Simulation summary

- Pb2TlTaO6 (Fm-3m, No. 225): SevenNet-l3i5 (machine-learned potential) volume 15 Å³ per atom
- RuV3O9 (C2/c, No. 15): PBE+U volume 16 Å³ per atom
- Fe2Ni3 (P-3m1), -1.5% biaxial strain in the (0001) plane: DFT-PBE volume 11 Å³ per atom
- ordered Cd0.5Zn0.5S (R3m, No. 160): DFT-PBEsol volume 22 Å³ per atom
- PbBeS2 (R-3m, No. 166): DFT-PBEsol volume 18 Å³ per atom
- Ba2AlTaO6 (P4/mmm, No. 123): DFT (r2SCAN) volume 13 Å³ per atom
- ordered Al0.5Ga0.5Sb (P-4m2, No. 115): SCAN volume 29 Å³ per atom
- MgGeO3 (P4mm, No. 99): PBE+D3(BJ) volume 11 Å³ per atom [measured: MgGeO3 (C2/c): volume 10.88 Å³/atom (293 K, diffraction)]
- Si3C (P-4m2), +1.2% biaxial strain in the (001) plane: DFT-PBEsol volume 15 Å³ per atom
- LiNb2O5 (Cmmm, No. 65), +1.5% axial strain in the [010] direction: DFT (r2SCAN) volume 12 Å³ per atom
- trirutile Li2TiF6: DFT-PBEsol volume 11 Å³ per atom [measured: volume 10.64 Å³/atom (diffraction)]
- LiNiO2 (P4/mmm, No. 123): DFT-PBEsol volume 8 Å³ per atom
- wurtzite BeS (P63mc, No. 186): PET-MAD-S 1.6 (machine-learned potential) volume 14 Å³ per atom
- Ba2TiPbO6 (P4/mmm, No. 123): SevenNet-0 (machine-learned potential) volume 15 Å³ per atom
- B1 AlN: MS2 volume 8 Å³ per atom [measured: AlN (P63mc): volume 10.43 Å³/atom (diffraction)]
- Hf4CoIr3Sb4 (P-43m, No. 215), -1.5% axial strain in the [111] direction: MACE-MPA-0 (machine-learned potential) volume 20 Å³ per atom
- ordered PbS0.5Se0.5 (R-3m, No. 166): DFT-PBE volume 29 Å³ per atom
- ordered Ta0.375Nb0.625N (P3m1, No. 156), +1% axial strain in the [0001] direction: PET-OMAD-S (machine-learned potential) volume 11 Å³ per atom
- LiPdGaH6 (P-31c, No. 163): DFT-PBEsol volume 8 Å³ per atom
- SrLa2Sn3O9 (P-3m1, No. 164), at a pressure of 10 GPa: DFT-PBEsol volume 13 Å³ per atom
- GaAlN2 (Pmn21), +2.4% uniaxial strain along [100]: DFT-PBE volume 11 Å³ per atom
- C15 ZrMo2, -0.8% axial strain in the [110] direction: DFT (r2SCAN) volume 18 Å³ per atom [measured: unstrained ZrMo2 (Fd-3m): volume 18.20 Å³/atom (diffraction)]
- MnFeAlSb (P21, No. 4): SevenNet-0 (machine-learned potential) volume 15 Å³ per atom
- 4H-Ge (P63/mmc): GFN1-xTB (tight binding) volume 24 Å³ per atom [measured: Ge (Fd-3m): volume 22.63 Å³/atom (298 K, diffraction)]
- ordered Hf0.6Zr0.4O2 (R-3m, No. 166), at a pressure of 12 GPa: SevenNet-0 (machine-learned potential) volume 11 Å³ per atom
- BiInGa2O6 (R3, No. 146): DFT-PBEsol volume 12 Å³ per atom
- L12 Fe3Pd, spin polarization neglected: DFT-PBE volume 12 Å³ per atom [measured: Fe3Pd (Pm-3m): volume 13.91 Å³/atom (diffraction)]
- MoSTe (R3m): r²SCAN+rVV10 volume 21 Å³ per atom
- MoAl5 (P6322, No. 182): EAM (force field) volume 17 Å³ per atom [measured: volume 15.43 Å³/atom (diffraction)]
- GeSi9 (Cm), -1% uniaxial strain along [010]: Tersoff (force field) volume 20 Å³ per atom
- W2Mo2S3Se5 (P3m1), +0.75% biaxial strain in the (0001) plane: PET-OMat-S+D3(BJ) (machine-learned potential) volume 19 Å³ per atom
- Ni3CuAl2 (P-6m2, No. 187): DFT-PBE volume 12 Å³ per atom